DFT results

LDA predicts that rhombohedral GeSe has a volume of 21 Å³ per atom. In the lab, GeSe (Pnma) shows a volume of 22.57 Å³/atom (diffraction). PBEsol predicts that orthorhombic perovskite BaO3Ti (+1.5% [010] uniaxial strain) has a volume of 13 Å³ per atom. In the lab, unstrained BaO3Ti (Amm2) shows a volume of 12.87 Å³/atom (diffraction). PET-OMat-S+D3(BJ) (machine-learned potential) gives O4TaY [P21, no. 4] (+2.4% (001) biaxial strain) a volume of 12 Å³ per atom. In experiments on unstrained O4TaY (P2/c), the volume is 12.25 Å³/atom (diffraction). PET-OMAD-S (machine-learned potential) gives ordered In0.875Al0.125P0.375Sb0.625 [P3m1, no. 156] (+1.6% (0001) biaxial strain) a volume of 31 Å³ per atom. PBEsol predicts that PtSi2Zr [Pmn21, no. 31] has a volume of 15 Å³ per atom. PBEsol predicts that CuNiPdSn [F-43m, no. 216] has a volume of 14 Å³ per atom. r2SCAN predicts that Ga2O7Si2 [Fd-3m, no. 227] (at a pressure of 6 GPa) has a volume of 8 Å³ per atom. PBE gives HfMg4O8Si [C2/m, no. 12] (-2% [010] uniaxial strain) a volume of 11 Å³ per atom. PBEsol gives GaMg3N [Pm-3m, no. 221] a volume of 15 Å³ per atom. PET-OMat-S (machine-learned potential) predicts that Sr3CuFe2O6 [P4/mmm] (-1.6% biaxial strain in the (001) plane) has a volume of 14 Å³ per atom. PET-OMAD-S (machine-learned potential) predicts that NbAg [Pmma] has a volume of 17 Å³ per atom. MACE-MPA-0 (machine-learned potential) gives ordered LaAl0.5Ga0.5O3 [R-3, no. 148] (at a pressure of 10 GPa) a volume of 11 Å³ per atom.